- NiAs-type BaO (P63/mmc): r²SCAN static k value 23.4; vs experimental value: BaO (Fm-3m): static permittivity 34 (298 K)
- Hf2SiO (P63/mmc), +1.5% biaxial strain in the (0001) plane: r²SCAN lowest zone-centre optic mode frequency (negative when imaginary) 59.91 cm^-1
- HfPt2Se4Te2 (P-3m1): rVV10 G_VRH 24.51 GPa, VRH Young's modulus 61.97 GPa, elastic stiffness coefficient c11 120.7 GPa, elastic stiffness coefficient c12 36.37 GPa, elastic stiffness coefficient c13 23.74 GPa, elastic stiffness coefficient c33 41.99 GPa
- MnSeF (P3m1), +0.75% shear strain between [11-20] and [1-100]: r²SCAN+rVV10 (remark: without LO-TO splitting) highest optical phonon frequency at Γ 313 cm^-1
- NiCo2Si2 (P3m1): HSE03 lowest zone-centre optic mode frequency (negative when imaginary) 108.7 cm^-1
- ordered Ga0.25Al0.75N (R-3m), uniaxially strained by +1.5% along [1-100], zero transverse strain: r²SCAN+D3(BJ) computed band-gap energy 3.66 eV; vs experimental value: Ga0.25Al0.75N (alloy, wurtzite, P63mc): band gap 5.25 eV (film, 300 K, deep-UV photoluminescence)
- Zn2Cu (P4/nmm), -3.6% equibiaxial strain in (001): HISS computed band-gap energy 0.00 eV
- IrRhPt10 (C2/m), +1.5% biaxial strain in the (001) plane: HSE06 cell volume per atom 15.0 Å^3/atom
- Mo4Pt (R-3m): rev-vdW-DF2 DOS near E_F (about ±0.2 eV) 0.812 states/eV per atom
- SnPbGe3Si3 (Pm), +2% biaxial strain in the (001) plane: PET-OMAD-S (machine-learned potential) (remark: without LO-TO splitting) highest optical phonon frequency at Γ 366 cm^-1
- Hg2Zn2Se3Te (P-4m2): r²SCAN unit-cell parameter a 4.239 Å, unit-cell edge length c 12.14 Å, ρ_calc 6.824 g/cm^3, nearest-neighbor distance averaged over all atoms 2.573 Å
- MgHg4S4Se (R3m), -1.6% equibiaxial strain in (0001): r²SCAN+D3(BJ) energy relative to the unstrained structure 3.706 meV per atom, mean in-plane normal stress in the tension-positive convention -1.438 GPa
- GaAl2NP2 (P3m1): PBEsol elastic stiffness coefficient c44 44.07 GPa, ν_VRH 0.285, Vickers hardness (empirical model) 7.827 GPa, aggregate compressional wave velocity V_P 7.252 km/s, polycrystalline transverse sound velocity 3.978 km/s, Debye temperature from elastic constants 514.8 K
- chalcopyrite CuGaSe2 (I-42d), at 4 GPa: PET-OMAD-S (machine-learned potential) cell volume per atom 20.4 Å^3/atom; vs experimental value: CuGaSe2 (I-42d) at ambient pressure: volume 21.76 Å³/atom (293 K, diffraction)
- ordered Mg0.5Zn0.5O (P-4m2), under uniaxial strain of -2% in the [001] direction: PBEsol+D3(BJ) computed band-gap energy 1.93 eV; vs experimental value: Mg0.5Zn0.5O (alloy): band gap 4.5 eV (film)
- SrAlGaB2O7 (R3), -3% equibiaxial strain in (0001): HSE06 computed band-gap energy 6.10 eV
- MgSc3Fe2 (P4/mmm): PET-OMat-S (machine-learned potential) cell volume per atom 18.1 Å^3/atom
- Ti3NiPd2Ge3 (Amm2): r²SCAN lowest zone-centre optic mode frequency (negative when imaginary) 85.19 cm^-1
- VNb3C2N2 (P3m1): SevenNet-0 (machine-learned potential) G_VRH 106.9 GPa, VRH Young's modulus 284.7 GPa, elastic stiffness coefficient c11 421.4 GPa, elastic stiffness coefficient c12 186.8 GPa, elastic stiffness coefficient c13 180.6 GPa, elastic stiffness coefficient c33 630.3 GPa
- LuCuSe2 (R-3m): LDA lowest zone-centre optic mode frequency (negative when imaginary) 56.92 cm^-1
- PdCuZn2 (Pmmn): PET-OMat-S (machine-learned potential) cell volume per atom 13.8 Å^3/atom
- CdZn2STe2 (C222): r²SCAN formation energy per atom -0.47 eV per atom
- Ca2Au2AsP (C2/m): r²SCAN formation energy per atom -1.00 eV per atom
- WFeCoSi (F-43m), in the unit cell of NbFeCoSi: BEEF-vdW computed band-gap energy 0.00 eV